{"compound": "monoclinic GeSi2O6", "space_group": "#5", "method": "DFT (PBEsol)", "mean atomic volume [A^3/atom]": 13.0}
{"compound": "tetragonal Mn4H5", "space_group": "#111", "method": "PET-OMat-S (machine-learned potential)", "mean atomic volume [A^3/atom]": 7.6}
{"compound": "hexagonal TiRuAs", "space_group": "#189", "system": "2 GPa", "method": "DFT (PBEsol)", "mean atomic volume [A^3/atom]": 14.6}
{"compound": "ScGaO3", "space_group": "R3c", "method": "MACE-MPA-0 (machine-learned potential)", "mean atomic volume [A^3/atom]": 11.0}
{"compound": "monoclinic SrCaCd4Bi4", "space_group": "#10", "system": "+3% (001) biaxial strain", "method": "PET-MAD-S 1.6 (machine-learned potential)", "mean atomic volume [A^3/atom]": 33.1}
{"compound": "cubic TaGe", "space_group": "#216", "method": "r2SCAN meta-GGA", "mean atomic volume [A^3/atom]": 24.6}
{"compound": "CoNiCu", "space_group": "I4mm", "system": "+1% uniaxial strain along [110]", "method": "EAM (force field)", "mean atomic volume [A^3/atom]": 11.3}
{"compound": "cubic VZn3", "space_group": "#221", "method": "DFT-LDA", "mean atomic volume [A^3/atom]": 12.9, "measured": "volume 14.24 Å³/atom (diffraction)"}
{"compound": "4H-Ge", "space_group": "P63/mmc", "system": "+2.4% biaxial strain in the (0001) plane", "method": "TPSS", "mean atomic volume [A^3/atom]": 24.7, "measured": "unstrained Ge (Fd-3m): volume 22.63 Å³/atom (diffraction)"}
{"compound": "rhombohedral BiFeO3", "system": "+3.6% (0001) biaxial strain", "method": "DFT (PBEsol)", "mean atomic volume [A^3/atom]": 12.6, "measured": "unstrained BiFeO3 (R3c): volume 12.46 Å³/atom (298 K, diffraction)"}
{"compound": "trigonal Ta4CN", "space_group": "#149", "method": "DFT (PBEsol)", "mean atomic volume [A^3/atom]": 13.3}
{"compound": "orthorhombic TiV2NbO8", "space_group": "#35", "method": "PET-OMat-S (machine-learned potential)", "mean atomic volume [A^3/atom]": 11.1}
{"compound": "tetragonal Sr2MnSnO6", "space_group": "#87", "method": "SevenNet-0 (machine-learned potential)", "mean atomic volume [A^3/atom]": 12.7}
{"compound": "hexagonal diamond Si", "space_group": "P63/mmc", "method": "PET-OMAD-S (machine-learned potential)", "mean atomic volume [A^3/atom]": 20.0, "measured": "Si (Fd-3m): volume 20.02 Å³/atom (diffraction)"}
{"compound": "hexagonal GdYN2", "space_group": "#187", "method": "AM05+U", "mean atomic volume [A^3/atom]": 17.3}
{"compound": "tetragonal CuCsClI", "space_group": "#123", "method": "DFT (PBEsol)", "mean atomic volume [A^3/atom]": 38.7}